formula	space group	method	result	observed
C15 Ni2Hf	-	DFT (r2SCAN)	average Hf vibrational frequency ωav 99 1/cm; average Ni vibrational frequency ωav 200 1/cm	-
CrLi3O4	No. 19	r2SCAN+U	average Li vibrational frequency ωav 405 1/cm; average Cr vibrational frequency ωav 385 1/cm; average O vibrational frequency ωav 426 1/cm	-
LaOS	No. 64	DFT (r2SCAN)	average La vibrational frequency ωav 136 1/cm; average O vibrational frequency ωav 353 1/cm; average S vibrational frequency ωav 224 1/cm	-
β-MoSi2	No. 180	DFT (r2SCAN)	average phonon frequency ⟨ω⟩ 293 1/cm; Debye temperature from the mean phonon frequency 561 K; maximum phonon gap width Δω_max 0 1/cm; zero-point energy 54.4 meV per atom; constant-volume specific heat (Cv, 298 K) 0.414 J g⁻¹ K⁻¹	MoSi2 (I4/mmm): Debye temperature 759 K (single crystal, from elastic constants, from pulse-echo elastic constants at room temperature)